hybrid DFT (HSE06) predicts that Pb incorporated on the In sublattice (site 2 of 2) in Y₉In₃N₂ [P-3m1, trigonal] (1 of 6 replaced) has a ΔE_sub of 0.14 eV. vdW-DF2 predicts that CsCuCdSeS [C2/m] (remark: doubtful) has a reciprocal of the direction-averaged inverse hole effective mass of 1.202 m₀. r2SCAN+rVV10 predicts that Sn incorporated on the Ga sublattice (site 1 of 3) in InGa₃S₄ [R3m, rhombohedral] (1 of 12 replaced) (remark: doubtful: it includes the strain energy of another functional's geometry) has a ΔE_sub of 2.07 eV. Experimentally, HgSe (F-43m) has a bulk modulus of 50 GPa. DFT (r2SCAN) predicts that HgSe [Cmc2₁, orthorhombic] has an incompressibility of 50 GPa.